compound, symmetry, system, theory, remark, result, experiment
Gd2GeI2, P-3m1, -, r2SCAN+rVV10, -, exfoliation energy 13.3 meV/Å², -
CdBeTe2, I-42d, interstitial H, the study of a defect in HSE06 (on r2SCAN's structures), -, "defect's donor level by HSE06, below the conduction-band bottom 1.61 eV; defect's acceptor level by HSE06, above the valence-band top 1.05 eV; defect's deepest level by HSE06, from the nearer band edge 1.05 eV", -
CdTeO4, P21/c, -, r2SCAN+rVV10, -, net magnetic moment 0.00 μB/atom, -
"MoS2, doped with 10^19.5 cm⁻³ Nb, grown at 1100 °C with anion share 0.7", -, -, our DFT code (r2SCAN), "in holes, at the solubility limit", log10 of the doping limit per cm³ 20.82, -
4H-SiC, P63mc, -, DFT-r2SCAN, -, volume 10.3 Å³/atom, SiC (R3m): volume = 10.33 Å³/atom (diffraction)
PdPtAg, Imm2, -, DFT-r2SCAN, -, shear modulus 54 GPa; Young's modulus 146 GPa, -
LaRuGe, P4/nmm, (001) surface plane, DFT-PBE, -, work function 2.25 eV, -
K3ScBr6, C2, -, r2SCAN+rVV10, -, volume 36.8 Å³/atom, -
Mg2BiI, I-42d, -, DFT-r2SCAN, -, density 4.26 g/cm³; energy above competing phases 136 meV/atom; cohesive energy 2.27 eV/atom, -
CaAuSb, P63mc, -, r2SCAN+rVV10, -, density 8.14 g/cm³; energy above competing phases -112 meV/atom; cohesive energy 3.85 eV/atom; states at Fermi level 0.02 per eV per atom, -
KHg2(SO3)Cl3, Cmc21, -, HSE06+D3, -, calculated least direct gap 4.27 eV; density 4.86 g/cm³; energy above competing phases 67 meV/atom, -
UPt4Au, F-43m, -, DFT-r2SCAN, -, net magnetic moment 0.00 μB/atom, -
BaIr, P63/mmc, (10-10) surface, DFT-PBE, -, work function 2.01 eV, -
Y2SiI, P-3m1, -, DFT-r2SCAN, -, volume 29.4 Å³/atom, -
Ca2(BF4)F3, C2/m, -, PBEsol ΔSCF, -, Stokes shift of Ce³⁺ 0.22 eV, -
Th2N2Te, P-3m1, (01-12) surface plane, r2SCAN+rVV10, -, surface energy 1.08 J/m2, -
IrTeI, Pmmn, -, r2SCAN+rVV10, -, formation energy -0.22 eV/atom, -
"HfO2: polar orthorhombic HfO2 with 2 O, 1 Zr and 2 H added, and 1 Hf removed, in charge state +2, structure f937c7", -, -, our DFT code (PBEsol), -, energy from the start -0.97 eV, -
InRhV2O8, C2/m, -, DFT-HSE06, -, calculated least direct gap 3.36 eV, -
KBaPt3Sb3, P-6, "(0001) surface plane, another cut of the same face", r2SCAN+rVV10, perhaps lowered by a distortion, surface energy 0.66 J/m2, -
Pb2LaF7, C2/m, spin-unpolarized, DFT-r2SCAN, -, calculated least direct gap 4.95 eV, -
Zn2ThGe4O12, C2/m, -, DFT-r2SCAN, -, net magnetic moment 0.00 μB/atom, -
"Si:Ga,Sn grown at 1200 °C with [Ga] = 10^20.16 cm⁻³ and [Sn] = 10^20.1 cm⁻³", -, -, VASP (PBEsol with hybrid band edges), -, log10 of the holes per cm³ 20.16; supersaturation 0.0687 eV, -
BiBO3, Pna21, -, DFT-r2SCAN, -, formation energy -1.95 eV/atom, -
CaUCoSi6, P4mm, (001) surface, DFT-r2SCAN, -, surface energy 1.21 J/m2, -
"Si: silicon with 4 H added, structure 7be856", -, -, our DFT code (PBEsol), -, energy from the start -0.33 eV, -
Sr4Ca2Se3Cl6, P31m, -, r2SCAN+rVV10, -, net magnetic moment 0.00 μB/atom, -
ThIr3B2, P6/mmm, -, DFT-PBE, -, volume 14.1 Å³/atom, volume = 13.84 Å³/atom (diffraction)
Rb2BaTe2, P-3m1, (01-13) surface plane, r2SCAN+rVV10, -, surface energy 0.27 J/m2, -
Ta2AsSe2, R3m, -, r2SCAN+D4, -, volume 20.2 Å³/atom, -
CaFeO3, R-3c, -, r2SCAN+U, -, volume 10.7 Å³/atom, -
Y2Pd2In, P4/mbm, -, DFT-r2SCAN, -, volume 22.0 Å³/atom, -